zinc-blende BP (space group F-43m), at 5 GPa by GFN1-xTB (tight binding) => atomic volume 11.6 Å^3/atom; vs measured: BP (F-43m) at ambient pressure: volume 11.68 Å³/atom (diffraction)
trigonal H2CdO2 (space group P-3m1, No. 164) by PBE+D3(BJ) => atomic volume 9.9 Å^3/atom; vs measured: H2CdO2 (Cm): volume 9.85 Å³/atom (diffraction)
Nb2InC MAX phase by PET-MAD-S 1.6 (machine-learned potential) => atomic volume 15.9 Å^3/atom
tetragonal TaW intermetallic (space group P4/nmm, No. 129), superlattice, 4/4 stacking by DFT-PBEsol => atomic volume 16.6 Å^3/atom
orthorhombic TiTaCu2 intermetallic (space group Pmmm, No. 47) by DFT (r2SCAN) => atomic volume 14.4 Å^3/atom
trigonal MgGeN2 (space group P3m1, No. 156), +3% equibiaxial strain in (0001) by DFT-PBEsol => atomic volume 12.5 Å^3/atom
trigonal HfTa3Al2C2 (hafnium tantalum aluminum carbide) (space group P3m1, No. 156) by DFT-PBE => atomic volume 15.0 Å^3/atom
hexagonal diamond Si, +3% equibiaxial strain in (0001) by DFT-PBE => atomic volume 21.5 Å^3/atom; vs measured: unstrained Si (Fd-3m): volume 20.02 Å³/atom (298 K, diffraction)
cooperite (PtS), -3% equibiaxial strain in (001) by AM05 => atomic volume 17.7 Å^3/atom; vs measured: unstrained PtS (P42/mmc): volume 18.36 Å³/atom (diffraction)
Ba2ClF3 (space group Pn-3m) by DFT (LDA) => atomic volume 22.3 Å^3/atom
zinc blende GaAs (space group F-43m, No. 216), -1% axial strain in the [110] direction by DFT (r2SCAN) => atomic volume 22.6 Å^3/atom; vs measured: unstrained GaAs (F-43m): volume 22.59 Å³/atom (diffraction)
orthorhombic ordered Si0.5Ge0.25Sn0.25 (space group Pmm2, No. 25), +2.25% equibiaxial strain in (001) by DFT (r2SCAN) => atomic volume 24.7 Å^3/atom